Calculated properties

When BaSi2 (P-3m1) is measured, the volume is 25.20 Å³/atom (diffraction). EuGe2-type barium disilicide was studied in DFT (PBEsol), where its V/N equals 24.4 Å3/atom.

In experiments on SrSi2 (P4332), the volume is 23.04 Å³/atom (diffraction). alpha-strontium disilicide was studied in DFT-LDA, where its V/N equals 22.2 Å3/atom.

Within r2SCAN meta-GGA, PbGe2Si5 in Pmm2, orthorhombic is found to have a V/N of 22.8 Å3/atom.

CaGe4O9 in C2 (-0.5% biaxial strain in the (010) plane) was studied in MACE-MPA-0 (machine-learned potential), where its V/N equals 12.5 Å3/atom.

RuO4 (ruthenium tetroxide) in C2/c, monoclinic (biaxially strained by -1% in the (001) plane) was studied in r2SCAN+D3(BJ), where its V/N equals 14.3 Å3/atom.

Within SevenNet-l3i5 (machine-learned potential), LuHfZr2N4 in P2/m, monoclinic is found to have a V/N of 12.3 Å3/atom.

HfCSi2O8 in P3, trigonal was studied in MACE-MPA-0 (machine-learned potential), where its V/N equals 15.3 Å3/atom.

In experiments on unstrained Ca2GeO4 (Pnma), the volume is 14.46 Å³/atom (295 K, diffraction). Within CHGNet 0.3.0 (machine-learned potential), K2NiF4-type calcium orthogermanate in I4/mmm, tetragonal (biaxially strained by +0.75% in the (100) plane) is found to have a V/N of 12.2 Å3/atom.

SiGeO4 in Cmmm, orthorhombic was studied in r2SCAN meta-GGA, where its V/N equals 8.5 Å3/atom.

Bi3AsS3 in P2_1/m, monoclinic was studied in SOGGA, where its V/N equals 26.0 Å3/atom.

Within r2SCAN+D3(BJ), 1T-niobium disulfide is found to have a V/N of 19.2 Å3/atom.

Within r2SCAN meta-GGA, PbCdS2 in I-42d, tetragonal is found to have a V/N of 27.2 Å3/atom.

CsAsH in C2/m, monoclinic was studied in DFT (PBEsol), where its V/N equals 27.4 Å3/atom.

Within MS0, Cs4CdIn2Cl12 in R-3m, rhombohedral is found to have a V/N of 30.9 Å3/atom.

Within r2SCAN+rVV10, Zr4NiPd3Bi4 in Fmm2, orthorhombic is found to have a V/N of 23.7 Å3/atom.

Within rev-vdW-DF2, Hf4ZrTiS2Se10 in P1, triclinic (biaxially strained by +1% in the (001) plane) is found to have a V/N of 24.3 Å3/atom.

Within LAK, InAl4N5 in Imm2, orthorhombic is found to have a V/N of 11.4 Å3/atom.

Na2RuBr6 in R-3, rhombohedral was studied in r2SCAN+rVV10, where its V/N equals 27.2 Å3/atom.

ScIrCoB2 in I-4m2 was studied in HSE06 hybrid DFT, where its V/N equals 11.2 Å3/atom.

CoRu5 in Amm2, orthorhombic was studied in r2SCAN meta-GGA (remark: doubtful), where its V/N equals 13.1 Å3/atom.

As measured, Y6WO12 (R-3) has a volume of 13.48 Å³/atom (diffraction). Within MACE-MPA-0 (machine-learned potential), Y6WO12 in R-3 is found to have a V/N of 14.0 Å3/atom.

Within HSE06 hybrid DFT, Sc4SbS2 in Cmcm, orthorhombic (biaxially strained by -4.5% in the (001) plane) is found to have a V/N of 19.3 Å3/atom.

Al3PAs2 in P-3m1 was studied in LAK, where its V/N equals 17.6 Å3/atom.

Within MACE-MPA-0 (machine-learned potential), Cs2LiOsC6N6 in Fm-3m is found to have a V/N of 19.9 Å3/atom.

Within r2SCAN meta-GGA, Cu3BiSe4 in I-42m, tetragonal is found to have a V/N of 23.4 Å3/atom.

Within MACE-MPA-0 (machine-learned potential), Ti2HfIr2CoAl2 in P-4m2, tetragonal is found to have a V/N of 15.2 Å3/atom.

Within rVV10, Ta2SnS6 in P1, triclinic (Cm site ordering) is found to have a V/N of 23.8 Å3/atom.

AlPO2Se2 in P1, triclinic was studied in HSE06 hybrid DFT, where its V/N equals 21.7 Å3/atom.

Within PET-OMAD-S+D3(BJ) (machine-learned potential), TaP in I41md is found to have a V/N of 15.0 Å3/atom.

Within DFT (PBEsol), BaSrO4 in C2/m, monoclinic is found to have a V/N of 15.4 Å3/atom.

CoNi3Ge2 in P3m1, trigonal was studied in DFT (PBEsol), where its V/N equals 11.3 Å3/atom.

Y4SnSbS2 in P2/m, monoclinic (biaxially strained by -0.8% in the (010) plane) was studied in DFT (PBEsol), where its V/N equals 24.2 Å3/atom.